First-principles data

With r²SCAN with independent particles and r²SCAN's gap, we obtain for chalcopyrite CdSiAs2 in I-42d (on the r2SCAN structure) (remark: at long wavelengths) a real part of the refractive index of 3.40 and a linear birefringence of 0.0157.

Calculations on chalcopyrite cadmium germanium arsenide with HSE06+D3 yield a theoretical VBM–CBM gap of 0.71 eV. Measurements on it find a band gap of 0.53 eV.